Simulation summary

According to DFT (PBEsol), WMo (space group Cmmm, #65) has a density of states within about 0.2 eV of the Fermi level of 0.537 states/eV per atom and a mean Fermi velocity of 7.597 10⁵ m/s.
At the PET-OMAD-S (machine-learned potential) level, Ga3Al2As4Sb (space group R3m, #160) shows an elastic constant C44 of 30.15 GPa, a Poisson's ratio (Hill average) of 0.259 and a Vickers hardness (empirical estimate) of 5.177 GPa.
According to PET-OMat-S (machine-learned potential), CaNi2Si (space group P6_3/mmc, #194) has a volume of 16.8 Å³ per atom. Experimentally, it has a volume of 17.16 Å³/atom (diffraction).
At the TPSS level, neutral Nb_{Y} (site 2 of 2) in Y2TaNbO8 (space group P2, #3) (24-atom supercell) shows a computed widest gap near the Fermi level of 3.236 eV and a computed gap between filled and empty levels of 0.000 eV.
At the DFT-LDA level, a 2D form of Ge8Te5Se3 shows a formation energy of 0.02 eV per atom.
At the PW91 level, Li2TaSbO6 (space group R-3, #148) (remark: doubtful: it includes the strain energy of another functional's geometry) shows a formation energy of -2.13 eV per atom.
At the PET-MAD-S 1.6 (machine-learned potential) level, the (010) face of GaAl2AsSb2 (space group Imm2, #44) (t_film = 19.1 Å) shows a surface energy of 0.67 J/m².
According to PBE+D3(BJ), HfZrSn4S8Se4 (space group Cm, #8) has a volume of 23.2 Å³ per atom.
According to DFT (PBE), a 2D form of SnGeSSe3 (remark: doubtful) has an electron affinity of 5.44 eV.
At the SevenNet-0 (machine-learned potential) level, the (11-20) face of GaInSb2 (space group P3m1, #156) (t_film = 6.6 Å) shows a surface energy of 0.29 J/m².
At the DFT (PBEsol) level, the (110) face of NiAg (space group Pm-3m, #221) (t_film = 12.7 Å) shows a mean distance to the nearest neighbour of 2.567 Å, a distance between the film's outermost nuclei of 11.26 Å and a shortest distance between two atoms of 2.550 Å.
According to PBE+D3(BJ), Mg3ZnSi4O12 (space group C2, #5) (remark: doubtful: it includes the strain energy of another functional's geometry) has an energy of mixing from ZnSiO3 and MgSiO3 in the Ibam structure of -3.341 meV/atom.